DFT results

BaMgPtO3 [C2/m] by vdW-DF2 => mean atomic volume 16 Å³/atom
Pt5ZnSe [P4/mmm] by r²SCAN+rVV10 => mean atomic volume 16 Å³/atom
Al2 Co3 W1 [P4/mmm], (001) plane strained biaxially by +1.5% by AM05 => mean atomic volume 12 Å³/atom
As1 Ga2 N1 [P3m1], (0001) plane strained biaxially by -0.5% by rMS-RPBEl => mean atomic volume 17 Å³/atom
Mo1 Zn4 Zr1 [F-43m], (111) plane strained biaxially by -0.5% by HSE => mean atomic volume 15 Å³/atom
LiNbO3-type ZnGeO3, uniaxially strained by -2% along [11-20] by r²SCAN => mean atomic volume 9 Å³/atom
In1 Li1 Se3 Zr1 [P21/m] by GGA-PBEsol => mean atomic volume 24 Å³/atom
Ge1 Hf2 O8 Ti1 [Cmmm] by GGA-PBEsol => mean atomic volume 11 Å³/atom
As6 Ga5 In1 [P31m] by r²SCAN => mean atomic volume 24 Å³/atom
Be2 Ge2 P3 Sb1 [C2] by optB86b-vdW => mean atomic volume 19 Å³/atom
Co1 O6 Sn2 Zn1 [R3] by HSE => mean atomic volume 11 Å³/atom
Bi2 O7 Te2 [C2/m] by LDA (remark: doubtful: it relaxed to a cell whose proportions differ from the given one's by over 8%) => mean atomic volume 15 Å³/atom
Al4 Nb5 Ti1 W2 [I4mm] by MACE-MPA-0 (machine-learned potential) => mean atomic volume 17 Å³/atom
Ba2MgCdZn2Se6 [C2/m], -1.6% biaxial strain in the (010) plane by GGA-PBEsol => mean atomic volume 24 Å³/atom
In1 N1 [P-6m2] by LDA => mean atomic volume 13 Å³/atom [observed: In1 N1 (P63mc): volume = 15.39 Å³/atom (diffraction)]
Ge3SeTe2 [P3m1], +2.4% biaxial strain in the (0001) plane by GGA-PBEsol => mean atomic volume 25 Å³/atom